Computed values

We ran PBE on Na3BrI2 (P-3m1, No. 164) (+3% (0001) biaxial strain) and found that its static dielectric constant is 9.2.

When hexagonal MoP is calculated with LDA, the density of states within about 0.2 eV of the Fermi level is 0.382 states/eV per atom and the mean Fermi velocity is 6.347 10⁵ m/s.

When Li2TeO3 (Cc, No. 9) (+1% equibiaxial strain in (100), other strain components zero) is calculated with LDA, the energy relative to the unstrained cell is 0.680 meV/atom and the mean in-plane stress, positive in tension is 1.369 GPa.

When Sc4YAl2N7 (R3m, No. 160) is calculated with PBE, the volume is 11.1 Å³ per atom.

We ran PBEsol on CoAl3 (P4/mmm, No. 123) and found that its density of states within about 0.2 eV of the Fermi level is 0.446 states/eV per atom.

When GaScAl2O6 (I-42m) is calculated with PBEsol, the volume is 9.3 Å³ per atom.

When PbCdSe2 (R-3m, No. 166) is calculated with r²SCAN, the density is 7.595 g/cm³, the mean distance to the nearest neighbour is 2.921 Å, the lattice constant a is 4.194 Å, the lattice constant c is 20.56 Å and the mean distance from the Cd site to its 6 nearest neighbours is 2.872 Å.

As measured, unstrained RhTe2 (pyrite, Pa-3) has a density of 8.84 g/cm³ (polycrystal). When RhTe2 (Pnnm, No. 58) ([010] axis strained uniaxially by -0.5%) is calculated with PBEsol, the lattice constant a is 5.410 Å, the lattice constant b is 6.369 Å, the lattice constant c is 4.074 Å, the density is 8.472 g/cm³, the mean distance to the nearest neighbour is 2.635 Å and the shortest distance from Te to its first shell of neighbours is 2.635 Å.

Experiment gives unstrained C (P63/mmc) a = 2.52, c = 4.12 Å (diffraction). Experiment gives unstrained C (phase not stated) a density of 3.5 g/cm³ (293 K, higher of two allotrope values). When lonsdaleite (C) (P63/mmc, No. 194) (-1.5% (10-10) biaxial strain) is calculated with PBE, the lattice constant c is 4.117 Å, the density is 3.596 g/cm³, the mean distance to the nearest neighbour is 1.526 Å, the shortest distance from C to its first shell of neighbours is 1.526 Å, the longest distance from C to its first shell of neighbours is 1.542 Å and the strain normal to the (10-10) plane is 0.144 %.

When Y2CdS4 thiospinel (under an applied pressure of 1 GPa) is calculated with PBEsol, the hole mass (harmonic mean over directions) is 0.482 m_e.

We ran LDA on rutile VO2 (P42/mnm) (at 2.5 GPa) and found that its density of states within about 0.2 eV of the Fermi level is 0.765 states/eV per atom.

When Na2Fe3PdO6 (R-3m) is calculated with PBE+U, the volume is 14.9 Å³ per atom.

Measurements on NaFeO2 (β, Pna21) find an ordered moment of 4.2 μB (for Fe, 290 K). When NaFeO2 (R-3m) (spins ferromagnetic) is calculated with LDA, the largest spin moment on one atom is 0.848 μB.

When Sb (Pm-3m) at ambient pressure is measured, the volume is 31.55 Å³/atom (diffraction). We ran PBE+D3(BJ) on Sb (Pm-3m) (at 8 GPa) and found that its volume is 25.9 Å³ per atom.

Experiment gives unstrained NbAs (I41md) a volume of 17.39 Å³/atom (diffraction). When NbAs (I41md) (-1% biaxial strain in the (001) plane) is calculated with PBEsol, the volume is 17.0 Å³ per atom.

When NaLiSiH6 (F-43m, No. 216) ([111] axis strained uniaxially by +1%) is calculated with PBE, the lattice constant a is 7.071 Å, the density is 1.204 g/cm³, the mean distance to the nearest neighbour is 1.740 Å, the shortest distance from Li to its first shell of neighbours is 1.924 Å, the longest distance from Li to its first shell of neighbours is 1.935 Å and the mean transverse strain is -0.202 %.

We ran BLYP on Pb3SnTi2O9 (Cm, No. 8) ([010] axis strained uniaxially by -0.5%) (remark: doubtful: the cell may not be fully relaxed) and found that its hole mass (harmonic mean over directions) is 0.615 m_e.

We ran PBE+D3(BJ) on Cd3SSeTe (Cc, No. 9) and found that its formation energy is -0.51 eV per atom.

When FePtNi6 (P4/mmm) (+4.5% biaxial strain in the (001) plane) is calculated with PET-OMat-S (machine-learned potential), the energy relative to the unstrained cell is 28.49 meV/atom and the mean in-plane stress, positive in tension is 7.756 GPa.

Measurements on ZnCl2 (P21/c) find a volume of 25.10 Å³/atom (diffraction). We ran LDA on HgI2-type ZnCl2 and found that its volume is 21.7 Å³ per atom.

When Ge7Si3 (R3m, No. 160) (under an applied pressure of 2 GPa) is calculated with LDA, the electron effective mass is 0.24 electron masses.

Experimentally, CdGa2S4 (I-4) has a volume of 22.37 Å³/atom (diffraction). When cadmium thiogallate (CdGa2S4) is calculated with PBEsol, the volume is 22.1 Å³ per atom.

When Cs4HFI2 (Cmmm) is calculated with PBE, the formation energy is -1.47 eV per atom.

When LiLaPbP2 (Pmmm, No. 47) is calculated with SCAN (remark: doubtful: it includes the strain energy of another functional's geometry), the formation energy is -0.80 eV per atom.

When Ge2SiN4 (P21/m) (+2% biaxial strain in the (001) plane) is calculated with LDA, the longest distance from N to its first shell of neighbours is 1.858 Å and the strain normal to the (001) plane is -1.574 %.

We ran rSCAN on CrFePtPd (Pmm2) (on the lattice of CrFePtNi) and found that its density of states within about 0.4 eV of the Fermi level is 0.701 states/eV per atom and its largest spin moment on one atom is 3.130 μB.

When Sc4AlN5 (R-3m, No. 166) (-1.2% (0001) biaxial strain) is calculated with PBE, the volume is 10.7 Å³ per atom.

When In3GaP2As2 (P-4m2, No. 115) is calculated with PBEsol, the formation energy is -0.22 eV per atom.

As measured, unstrained FeSi (B20 cubic chiral, P213) has a band gap of 0.06 eV (single crystal, electrical resistivity). When ε-FeSi (P213) (+0.8% uniaxial strain along [001]) is calculated with PBE (remark: doubtful: the gap is so narrow that the bands may be crossed or inverted), the theoretical band gap is 0.14 eV.

When YSc2AlN4 (Cmme) is calculated with r²SCAN (remark: doubtful), the electron effective mass is 0.28 electron masses.

We ran PBEsol on a two-dimensional structure of In2PCl2I and found that its electron affinity is 5.10 eV.

When YB6 (Pm-3m, No. 221) is calculated with PBEsol, the lowest optical phonon at the zone centre (negative if imaginary) is 106.7 cm⁻¹.